DFT results

## Sc5Ag4Li (P4/mmm)
MACE-MPA-0 (machine-learned potential) results
elastic constant C44: 39.56 GPa
Poisson's ratio (Hill average): 0.281
longitudinal speed of sound in a polycrystal: 4.280 km/s
transverse speed of sound in a polycrystal: 2.361 km/s
elastic Debye temperature: 286.3 K

## BeZn4Te5 (I-4), on the lattice of BeCd4Te5
PET-MAD-S 1.6 (machine-learned potential) results
elastic constant C44: 26.33 GPa
Poisson's ratio (Hill average): 0.131
longitudinal speed of sound in a polycrystal: 3.336 km/s
transverse speed of sound in a polycrystal: 2.173 km/s
elastic Debye temperature: 223.2 K

## Ba2Au3Al4As (P-4m2)
PET-MAD-S 1.6 (machine-learned potential) results
elastic constant C44: 35.77 GPa
Poisson's ratio (Hill average): 0.299
longitudinal speed of sound in a polycrystal: 3.802 km/s
transverse speed of sound in a polycrystal: 2.035 km/s
elastic Debye temperature: 239.1 K

## Co2Al3 (P-3m1)
PET-OMat-S (machine-learned potential) results
elastic constant C44: 72.27 GPa
Poisson's ratio (Hill average): 0.268
longitudinal speed of sound in a polycrystal: 6.989 km/s
transverse speed of sound in a polycrystal: 3.937 km/s
elastic Debye temperature: 545.4 K

## LaIrCoO6 (P312)
MACE-MPA-0 (machine-learned potential) results
elastic constant C44: 42.04 GPa
Poisson's ratio (Hill average): 0.356
longitudinal speed of sound in a polycrystal: 4.947 km/s
transverse speed of sound in a polycrystal: 2.342 km/s
elastic Debye temperature: 332.6 K

## CoPtCu5 (R3m)
MACE-MPA-0 (machine-learned potential) results
elastic constant C44: 49.21 GPa
Poisson's ratio (Hill average): 0.326
longitudinal speed of sound in a polycrystal: 4.671 km/s
transverse speed of sound in a polycrystal: 2.371 km/s
elastic Debye temperature: 340.0 K

## Mg3STe2 (P3m1)
PET-OMAD-S (machine-learned potential) results
elastic constant C44: 10.12 GPa
Poisson's ratio (Hill average): 0.365
longitudinal speed of sound in a polycrystal: 4.003 km/s
transverse speed of sound in a polycrystal: 1.847 km/s
elastic Debye temperature: 200.7 K

## Pt4CuZn3 (I4/mmm)
PET-OMat-S (machine-learned potential) results
elastic constant C44: 81.89 GPa
Poisson's ratio (Hill average): 0.344
longitudinal speed of sound in a polycrystal: 4.148 km/s
transverse speed of sound in a polycrystal: 2.021 km/s
elastic Debye temperature: 277.9 K

## CuO (Fm-3m)
DFT-r2SCAN results
elastic constant C44: 57.55 GPa
Poisson's ratio (Hill average): 0.406
longitudinal speed of sound in a polycrystal: 6.019 km/s
transverse speed of sound in a polycrystal: 2.400 km/s
elastic Debye temperature: 386.1 K
experiment: CuO (C2/c): Poisson's ratio 0.31 (polycrystal, measured elastic data extrapolated to full density), Debye temperature 390 K (calorimetric, low-temperature heat capacity)

## Zr2Ta5 (I4/mmm)
EAM (force field) results
elastic constant C44: 76.12 GPa
Poisson's ratio (Hill average): 0.346
longitudinal speed of sound in a polycrystal: 4.209 km/s
transverse speed of sound in a polycrystal: 2.041 km/s
elastic Debye temperature: 254.8 K

## VNi2Ga (P4/mmm)
MACE-MPA-0 (machine-learned potential) results
elastic constant C44: 100.4 GPa
Poisson's ratio (Hill average): 0.327
longitudinal speed of sound in a polycrystal: 5.580 km/s
transverse speed of sound in a polycrystal: 2.830 km/s
elastic Debye temperature: 410.5 K

## Mg2CdBN3 (P63/mmc)
DFT-r2SCAN results
elastic constant C44: 20.82 GPa
Poisson's ratio (Hill average): 0.375
longitudinal speed of sound in a polycrystal: 6.282 km/s
transverse speed of sound in a polycrystal: 2.812 km/s
elastic Debye temperature: 394.4 K

## FeCoNi3 (R3m)
PET-OMat-S (machine-learned potential) results
elastic constant C44: 78.88 GPa
Poisson's ratio (Hill average): 0.280
longitudinal speed of sound in a polycrystal: 5.746 km/s
transverse speed of sound in a polycrystal: 3.175 km/s
elastic Debye temperature: 474.3 K

## SnSi5CGe5 (P3m1)
PET-OMAD-S (machine-learned potential) results
elastic constant C44: 36.63 GPa
Poisson's ratio (Hill average): 0.289
Vickers hardness (empirical estimate): 5.770 GPa
longitudinal speed of sound in a polycrystal: 5.455 km/s
transverse speed of sound in a polycrystal: 2.972 km/s
elastic Debye temperature: 361.9 K

## MgRuCo2C (P4/mmm)
SevenNet-0 (machine-learned potential) results
elastic constant C44: 23.88 GPa
Poisson's ratio (Hill average): 0.376
longitudinal speed of sound in a polycrystal: 5.552 km/s
transverse speed of sound in a polycrystal: 2.478 km/s
elastic Debye temperature: 367.9 K

## AlTa4W5 (P4/mmm)
PET-OMAD-S (machine-learned potential) results
elastic constant C44: 68.45 GPa
Poisson's ratio (Hill average): 0.358
longitudinal speed of sound in a polycrystal: 4.366 km/s
transverse speed of sound in a polycrystal: 2.052 km/s
elastic Debye temperature: 271.4 K